Calculated properties

Q: What does HSE06@PBE give for cubic LaAlO3 (Pm-3m) (-1.6% uniaxial strain along [111])?
A: The calculated E_g (direct) is 5.232 eV.
In experiments on unstrained LaAlO3 (R-3c), the band gap is 5.6 eV (single crystal, optical measurement).

Q: What does WC give for Ge2Si (P3m1, trigonal)?
A: The calculated E_g (direct) is 0.642 eV.